## La5NSe4 (P-1)
r2SCAN meta-GGA results
bulk modulus: 75 GPa

## BaHf3Sb4 (#69)
r²SCAN+rVV10 results
bulk modulus: 57 GPa

## LaMnSbO6 (#149)
r²SCAN+U results
bulk modulus: 150 GPa

## Y5Zr3N8 (R-3m)
r²SCAN+rVV10 results
bulk modulus: 208 GPa

## X2-Lu2SiO5
r2SCAN meta-GGA results
bulk modulus: 110 GPa
experimental value: bulk modulus = 113 GPa (polycrystal, 295 K, impulse excitation)

## K2Cu3Si4O8Te2 (#164)
r2SCAN meta-GGA results
bulk modulus: 37 GPa

## Ru4SnGe2Si (#1)
r2SCAN meta-GGA results
bulk modulus: 185 GPa

## defect stannite HgGa2S4
r2SCAN meta-GGA results
bulk modulus: 45 GPa
experimental value: HgGa2S4 (defect chalcopyrite, I-4): bulk modulus = 48.1 GPa (powder, high-pressure experiment)